formula & space group & system & method & remark & result & experiment \\
\hline
tetragonal SnO$_{2}$ & #137 & - & SCAN & - & computed electronic band gap 1.60 eV & SnO2 (P42/mnm): band gap = 3.7 eV (n-type) \\
Pb$_{4}$S$_{2}$SeTe & - & two-dimensional (2D) nanosheet & PBEsol & doubtful & valence band maximum below the vacuum level 4.24 eV & - \\
trigonal ordered InP$_{0.5}$Sb$_{0.5}$ & #156 & +1% biaxial strain in the (11-20) plane, other dimensions held & SCAN & doubtful: the k-mesh, or the interpolation on it, may be too coarse & density of states N(E) averaged over approximately E$_{F}$ ± 0.2 eV 0.047 states/eV per atom & - \\
trigonal Co$_{6}$Pd & #164 & -1.5% biaxial strain in the (0001) plane & PET-OMat-S (machine-learned potential) & - & volume per atom 11.3 Å³/atom & - \\
hexagonal OsSi & #194 & started as NiAs type & PET-OMAD-S (machine-learned potential) & - & relative energy E$_{rel}$ (reference: P213 structure) 355.5 meV/atom & - \\
L12 Ag$_{3}$In & - & -0.8% biaxial strain in the (111) plane & PBE+D3(BJ) & doubtful & density of states N(E) averaged over approximately E$_{F}$ ± 0.2 eV 0.298 states/eV per atom; strain energy per atom 0.307 meV/atom & - \\
LiBaBi & P-62m & - & r2SCAN+D3(BJ) & - & electron effective mass 0.22 m0 & - \\
orthorhombic GeZnSSe & #38 & - & LDA & - & minimum optical phonon frequency ω$_{min}$ at the Γ point (imaginary modes negative) -90.76 cm^-1 & - \\
rhombohedral LaYSc$_{2}$O$_{6}$ & #146 & - & RPBE & - & ΔE$_{f}$ -3.32 eV/atom & - \\
rhombohedral Zn$_{2}$SnGeO$_{6}$ & #146 & +1.5% biaxial strain in the (0001) plane & LDA & - & volume per atom 10.3 Å³/atom & - \\
hexagonal GdHgPb & #194 & - & PBEsol & doubtful & density of states N(E) averaged over approximately E$_{F}$ ± 0.2 eV 0.497 states/eV per atom; DOS spin polarization near E$_{F}$ -14.78 % & - \\
Bi-IV & #64 & - & PBEsol & - & maximum first-shell bond length around bismuth 3.704 Å & - \\
BeSiCS & - & two-dimensional (2D) nanosheet & r2SCAN & doubtful & electron affinity (EA) 4.28 eV & - \\
rhombohedral MgAc$_{4}$HgGe$_{2}$ & #166 & - & r2SCAN & - & ΔE$_{f}$ -0.45 eV/atom & - \\
trigonal NbSnS$_{3}$Se & #156 & - & SevenNet-l3i5 (machine-learned potential) & doubtful: it includes the strain energy of another functional's geometry & ΔE$_{f}$ -0.47 eV/atom & - \\
tetragonal KLaCr$_{2}$O$_{6}$ & #123 & at 4 GPa & PBE & - & net magnetization 0.40 μ_B/atom & - \\
monoclinic ScInAl$_{4}$N$_{6}$ & #8 & +1.5% biaxial strain in the (001) plane & PBE & doubtful & directionally averaged hole effective mass (harmonic mean) 1.078 m0 & - \\
rhombohedral SnCu & #166 & - & LAK & - & volume per atom 19.6 Å³/atom & SnCu (P63/mmc): volume = 19.33 Å³/atom (diffraction) \\
tetragonal LiNiO$_{2}$ & #123 & +0.75% biaxial strain in the (110) plane & PBE & - & volume per atom 8.1 Å³/atom & - \\
monoclinic MnCoOS & #8 & +2% uniaxial strain along [010], other dimensions held & PBE & - & maximum spin magnetic moment on a single atom 4.106 μ_B; strain energy per atom 1.830 meV/atom; uniaxial stress σ (positive in tension) 2.288 GPa & - \\
trigonal PdTe$_{2}$ & #164 & +2.4% biaxial strain in the (0001) plane & RPBE & - & volume per atom 26.6 Å³/atom & unstrained PdTe2 (P-3m1): volume = 23.90 Å³/atom (113 K, diffraction) \\
clinosafflorite (CoAs$_{2}$) & - & - & LDA & doubtful: the gap is so narrow that the bands may be crossed or inverted & computed minimum direct energy gap 0.241 eV & band gap = 0.35 eV (thermal gap, approximate) \\
rhombohedral Rb$_{3}$CuO$_{2}$ & #167 & - & PBE & - & computed electronic band gap 1.43 eV & - \\
rhombohedral CdZn$_{3}$S$_{3}$Se & #160 & -1.5% uniaxial strain along [0001] & PBEsol & without LO-TO splitting & highest optical phonon frequency at Γ 308 cm^-1 & - \\